DFT results

We ran PET-OMat-S (machine-learned potential) on PdS (P6$_{3}$/mmc, no. 194) (remark: without LO-TO splitting) and found that its top optical phonon is 207 cm⁻¹. In experiments on PdS (tetragonal PdS, P42/m), the highest zone-centre phonon is 400.1 cm⁻¹ (ceramic, 10 K, Raman scattering).

We ran PET-OMat-S (machine-learned potential) on ZrNbMoC2 (R3m) and found that its energy of formation is -0.51 eV per atom.

We ran DFT-PBEsol on 2H-CuGaO2 (P63/mmc) and found that its calculated band gap is 0.96 eV. Measurements on CuGaO2 (delafossite) find an optical gap of 3.6 eV (direct absorption edge).

We ran DFT-PBE on Na$_{4}$Br$_{3}$F (Pm$\bar{3}$m, no. 221) and found that its mean electron mass is 0.37 electron masses.

When TiCuAl (I4mm) is calculated with DFT-PBEsol, the bulk modulus is 134 GPa.

We ran DFT-r2SCAN on TaAl (P4/mmm) and found that its density of states within about 0.2 eV of the Fermi level is 0.365 states/eV per atom, its mean Fermi velocity is 6.551 10⁵ m/s, its Drude plasma energy (mean over directions) is 5.631 eV, its Drude plasma energy (in the basal plane) is 5.000 eV, its Drude plasma energy (along c) is 6.718 eV and its resistivity times mean free path, ρλ (mean over directions) is 12.09 10⁻¹⁶ Ω m².

When KYO$_{2}$ (R$\bar{3}$m, no. 166) is calculated with DFT-PBEsol, the volume is 15.7 Å³ per atom.

When YAlN$_{2}$ (P3m1, no. 156) is calculated with PET-OMat-S (machine-learned potential), the volume is 14.5 Å³ per atom.